- HgCd2Be2S5 (R3m): PET-OMat-S+D3(BJ) (machine-learned potential) average volume per atom 20.4 Å³/atom
- ZrNbCN (R3m): PET-OMat-S (machine-learned potential) average volume per atom 11.9 Å³/atom
- LiCa3Ru2Ga6 (R3m): GGA-PBEsol average volume per atom 17.9 Å³/atom
- Zn2Cd2SSe3 (R3m): LDA+U average volume per atom 23.3 Å³/atom
- Al2RhRu3Ti2 (P4/mmm): DFT-LDA average volume per atom 13.4 Å³/atom
- ZnAg2Au (P4/mmm): GGA-PBEsol average volume per atom 16.0 Å³/atom
- NiAs-type SnAu: PET-MAD-S 1.6 (machine-learned potential) average volume per atom 23.0 Å³/atom [experimental value: volume 22.35 Å³/atom (diffraction)]
- In2Ag2Te3Se (C2): HSE average volume per atom 32.7 Å³/atom
- Hg6MgSe6Te (R3m): r²SCAN average volume per atom 30.0 Å³/atom
- InB4NAs4 (R3m), -1.2% biaxial strain in the (10-10) plane: r²SCAN average volume per atom 13.9 Å³/atom
- Ba3P2 (P-3m1): r²SCAN average volume per atom 35.9 Å³/atom
- Ti3Pt3Ge2C (I-4m2): r²SCAN average volume per atom 16.5 Å³/atom
- Y2S3 (Fddd): GGA-PBEsol average volume per atom 25.1 Å³/atom [experimental value: Y2S3 (P21/m): volume 23.57 Å³/atom (293 K, diffraction)]
- BiKSTe (R3m): r²SCAN average volume per atom 32.0 Å³/atom
- GaCuCl4 (I-4): MACE-MPA-0 (machine-learned potential) (remark: doubtful: it relaxed to a cell whose proportions differ from the given one's by over 8%) average volume per atom 29.2 Å³/atom [experimental value: GaCuCl4 (P-42c): volume 24.90 Å³/atom (288 K, diffraction)]
- SnCd2Te2Se2 (P2), at 6 GPa: B1WC average volume per atom 27.1 Å³/atom